Computed values

Formula  Space group  System  Method  Remark  Result  expt.
N loss from adsorbed MoNF2 to give MoF2* and N* on β-Mo2N(001) with Mo/N termination  -  -  r2SCAN+rVV10//rev-vdW-DF2  this method puts whole depositions too far uphill  reaction energy (each species adsorbed separately) 0.10 eV  -
D022 tantalum trialuminide  -  -  RPBE  -  lattice constant a 3.883 Å; lattice constant c 8.614 Å  a = 3.841, c = 8.54 Å (293 K, diffraction)
Ta(NH2)F3* dissociation to Ta(NH2)F2* + F* over ε-TaN(10-11) with N termination  -  -  harmonic transition-state theory on optB88-vdW//rev-vdW-DF2  the same calculation in rev-vdW-DF2 missed its lab check on barriers  log10 of the forward rate constant in s⁻¹ (200 °C) 7.1; log10 of the forward rate constant in s⁻¹ (300 °C) 8.3; log10 of the forward rate constant in s⁻¹ (400 °C) 9.1; log10 of the backward rate constant in s⁻¹ (300 °C, per site at unit coverages) 3.3  -
gaseous Hf2Cl8 in the saturated vapor over solid HfCl4  -  chain structure, space group P2/c, 2 formula units per primitive cell  r2SCAN+rVV10//rev-vdW-DF2  the same calculation in rev-vdW-DF2 missed its lab check on differences between like compounds; melting and decomposition are ignored  mole fraction (at the temperature where the vapor pressure is 1 Torr) 1.1e-05  -
free pair of neutral zirconium and cesium atoms  -  lowest state found, φ defined by V(r) = (Z_1Z_2e²/4πε_0r)φ(r)  scalar-relativistic r2SCAN  not checked against measurements  screening function (0.35 Å apart) 0.0933; screening function (0.4 Å apart) 0.0732; screening function (0.45 Å apart) 0.0592; screening function (0.5 Å apart) 0.0490; screening function (0.6 Å apart) 0.0339; screening function (0.7 Å apart) 0.0232  -
tantalum metal  Im-3m  Cl_i diffusion  PBEsol + harmonic transition-state theory on rescaled r2SCAN geometries and vibrations  not checked against measurements; most of the impurity would be trapped at vacancies, so a measured diffusivity would be lower  log10 of the diffusivity in m²/s (100 °C) -21.3; log10 of the diffusivity in m²/s (400 °C) -14.9; log10 of the diffusivity in m²/s (800 °C) -11.9; activation energy of diffusion (Arrhenius slope at 400 °C) 1.07 eV; log10 of the diffusion prefactor D0 in m²/s (400 °C) -6.8  -
(114)[1-10] symmetric tilt GB of C11b MoSi2 with an interstitial H solute  -  solute coverage of one atom per 0.81 nm²  r²SCAN  not checked against measurements; the host has moments that may be an artifact; the fracture surfaces are metastable  Rice-Wang change in the work of separation per solute atom (negative if embrittling) (solute left where the cleavage finds it) -0.38 eV; change in the work of separation per area (solute left where the cleavage finds it) -0.07 J/m²; free-surface segregation energy from an interstitial site in bulk MoSi2 (negative if bound) (solute left where the cleavage finds it) -1.27 eV  -
(0001) face of 4H-SiC with a single hydrogen atom on every outermost silicon  -  (dimethylamino)trimethylsilane adsorbed, lateral cell area: 0.98 nm²  r2SCAN+rVV10  not checked against measurements; on the hexagonally stacked one of this polytype's two terraces  molecular adsorption energy (negative if bound) -0.41 eV  -
gaseous Te(NH2)⁺  -  triplet, cation of: amidotellurium  ωB97X-D3(BJ)  a ground state's spin is unsure  harmonic wavenumber (mode 1 of 6 in ascending order) 271 cm-1; harmonic wavenumber (mode 2 of 6 in ascending order) 754 cm-1; harmonic wavenumber (mode 3 of 6 in ascending order) 807 cm-1; harmonic wavenumber (mode 4 of 6 in ascending order) 1553 cm-1; harmonic wavenumber (mode 5 of 6 in ascending order) 3540 cm-1; harmonic wavenumber (mode 6 of 6 in ascending order) 3657 cm-1  -
rhombohedral barium titanium oxide  -  interstitial carbon  DD-RSH-CAM  a lower state may be missing; this method missed its lab check  highest stable charge 4 e; lowest stable charge -2 e  -
fluorinated α-Al2O3(0001), with 10.2 F per nm²  -  reaction Al* + 3 F* + 2 CH3OH(g) → Al vacancy + AlF(OCH3)2(g) + 2 HF(g) at a top Al atom (originally bonded to 3 F and 3 O), in a rebuilt form of the surface, 1.37 nm² cell  ωB97M-V//r2SCAN+rVV10  r2SCAN+rVV10 missed its lab check on which materials etch; the starting site has a lower form; the surface has many rebuilt forms, and lower ones may exist  overall reaction energy per atom removed 5.55 eV  -
O-vacancy defect near the SiO2–4H-SiC(1-100) interface  -  0.3 Å from interface 2 in a-SiO2, coordinated by 2 Si  TASK  one site in one model; the same calculation in HSE06 missed its lab check  effective correlation energy U (charge +1) -0.08 eV  -